Computed values

- hexagonal MnTe [P63/mmc], at p = 0.5 GPa: vdW-DF (remark: doubtful) electronic density of states near the Fermi level (within about 0.2 eV) 0.201 states/eV per atom
- monoclinic ordered MoS0.25Se1.75 [Cm]: PBE+D3(BJ) calculated bandgap energy 0.71 eV
- cubic AuAgCd2 [Fm-3m], lattice parameters set to AuAgZn2 values: MACE-MPA-0 (machine-learned potential) lowest optical-branch frequency at the BZ center (negative for an imaginary mode) 132.1 cm⁻¹
- rhombohedral ordered LiTa0.5Nb0.5O3 [R-3]: PBEsol formation energy from the elements -2.70 eV per atom
- HfSnS4, sheet: LDA electron affinity χ 6.47 eV
- Na4RuIrO6 [C2], +0.5% uniaxial strain along [100]: MACE-MPA-0+D3(BJ) (machine-learned potential) atomic volume 11.4 Å3/atom
- GeSe, freestanding sheet, in-plane strain: -1.5%, biaxial: HSE06 ionisation energy 4.54 eV
- GeSi3 [R3m], -2.4% biaxial strain in the (0001) plane: PBE0 calculated lowest direct bandgap 2.812 eV
- SbOF [P21/c]: PBEsol+D3 atomic volume 14.7 Å3/atom [expt.: SbOF (Pnma): volume 16.62 Å³/atom (diffraction)]
- cubic Mg3AsH3 [Pm-3m]: LDA lowest optical-branch frequency at the BZ center (negative for an imaginary mode) -265.4 cm⁻¹
- trigonal LaAl2Ge2 [P-3m1]: PBE atomic volume 23.0 Å3/atom [expt.: volume 22.43 Å³/atom (diffraction)]
- orthorhombic ordered GaAs0.75P0.25 [Pmm2]: GFN1-xTB (tight binding) atomic volume 23.6 Å3/atom
- rhombohedral VGe2Sb [R3m]: PBEsol electronic density of states near the Fermi level (within about 0.2 eV) 0.748 states/eV per atom, average vF 2.485 10⁵ m/s
- LaIr3 [R-3m], at 8 GPa: PBEsol electronic density of states near the Fermi level (within about 0.4 eV) 0.873 states/eV per atom
- orthorhombic SrPbSn2O6 [Pmm2]: B3LYP calculated bandgap energy 2.88 eV
- β1-NiZn: MACE-MPA-0 (machine-learned potential) atomic volume 12.1 Å3/atom [expt.: volume 12.19 Å³/atom (diffraction)]